gallium(II) selenide, isolated sheet, on the lattice of GaTe by PBEsol → computed band-gap energy 0.9 eV
BaNiS2 (space group P4/nmm, #129), +1% uniaxial strain along [001] by PET-MAD-S 1.6 (machine-learned potential) → cell volume per atom 22 Å³/atom [experimental value: unstrained BaNiS2 (P4/nmm): volume 21.82 Å³/atom (diffraction)]
T-La2CuO4 (space group I4/mmm), +1.2% biaxial strain in the (110) plane by PBEsol → near-Fermi-level density of states (DOS, window half-width ≈ 0.2 eV) 0.152 states/eV per atom, total energy per atom referenced to zero strain 2.581 meV atom⁻¹, average of the two in-plane principal stresses (tension taken as positive) 2.779 GPa
BiGaTe3, isolated sheet by PBE (remark: doubtful) → CBM depth below vacuum 5.0 eV
Sn4CdS3Te2 (space group R3m) by PBE → heat of formation -0.4 eV atom⁻¹
Mn3S4 (space group Fd-3m, #227) by PBE (remark: not the ground state) → near-Fermi-level density of states (DOS, window half-width ≈ 0.4 eV) 0.781 states/eV per atom, spin polarisation of the electronic states near the Fermi level 8.03 %, maximum local spin moment 4.021 μB
Ag6ZnSi (space group Pmm2, #25) by PET-OMat-S (machine-learned potential) → minimum optical phonon frequency ω_min at the Γ point (imaginary modes negative) 39.53 cm^-1
Ba2ZrTiO6 (space group P4/mmm) by r2SCAN → cell volume per atom 14 Å³/atom
wurtzite beryllia by PBE → heat of formation -2.8 eV atom⁻¹ [experimental value: formation enthalpy -145.7 kcal/mol, or -3.159 eV/atom (bromellite)]
Hg5S2Se2Te (space group R3m) by PET-OMat-S+D3(BJ) (machine-learned potential) → heat of formation -0.1 eV atom⁻¹
NaMgBO3 (space group C2/c) by PBE+D3(BJ) → computed band-gap energy 3.6 eV
ordered W0.5Mo0.5Se2, isolated sheet by SCAN → ionisation energy 5.4 eV
AlGa2P2As (space group Imm2) by GFN1-xTB (tight binding) → cell volume per atom 22 Å³/atom
Ti6Co8Ni8Si7 (space group Fm-3m, #225) by PBE → maximum local spin moment 0.000 μB
PdHg2Zn (space group Pmm2, #25) by PBEsol → a-axis lattice constant 3.086 Å, lattice parameter b 4.493 Å, cell length c 5.045 Å, theoretical density 13.60 g/cm^3, nearest-neighbor distance averaged over all atoms 2.771 Å, shortest Hg–neighbor distance in the first coordination shell 2.823 Å
NbMoN2 (space group P-3m1, #164) by PBEsol → heat of formation -0.9 eV atom⁻¹